DFT results

When In2SiTe6 (space group C2/c, no. 15) is calculated with DD-RSH-CAM with spin-orbit coupling, the computed energy band gap is 1.3 eV.
We ran HSE06 on Mg3Te2Se (space group Cmc21) and found that its computed energy band gap is 3.4 eV.
When B2 CoBe is calculated with r2SCAN, the average volume per atom is 9 A^3/atom. When CoBe (Pm-3m) is measured, the volume is 8.85 Å³/atom (diffraction).
When K2MnBr5 (space group I4mm, no. 107) is calculated with r2SCAN+rVV10, the magnetic moment per atom is 0.5 μB per atom.
When Ba3Si2B6O16 (space group P-1) is calculated with HSE06, the computed Eg (direct) is 7.47 eV.
When Gd3AuO6 (space group P-1, no. 2) is calculated with r2SCAN (remark: without scattering by spins), the aa component of the lattice thermal conductivity tensor at 300 K (BTE with r2SCAN force constants) is 6.96 W/(m K), the r2SCAN lattice thermal conductivity κL in the b direction at 300 K from the phonon Boltzmann equation is 7.57 W/(m K), the lattice thermal conductivity along [001] at 300 K obtained by solving the BTE with r2SCAN force constants is 5.66 W/(m K), the average lattice thermal conductivity κL at 300 K without isotope scattering (Boltzmann transport equation, r2SCAN) is 6.68 W/(m K) and the largest principal value of the r2SCAN BTE lattice thermal conductivity tensor at 300 K is 7.76 W/(m K).
We ran r2SCAN on GdBi3Fe4O12 (space group Pm, no. 6) and found that its calculated density is 8.42 g cm⁻³, its E_compound − E_competing phases is 24 meV/atom and its E_coh is 4.96 eV/atom.
We ran derived from AMSET without the carriers' screening of phonons (r2SCAN's bands fitted to HSE06's, with spin-orbit coupling), and from the phonons' Boltzmann equation (r2SCAN) on ZnIn2SnP4 (space group I-4) (temperature: 600, bands: hse06, carriers: holes, doping: 19) and found that its maximum p-type thermoelectric figure of merit at 600 K (κL scaled from 300 K) is 0.132.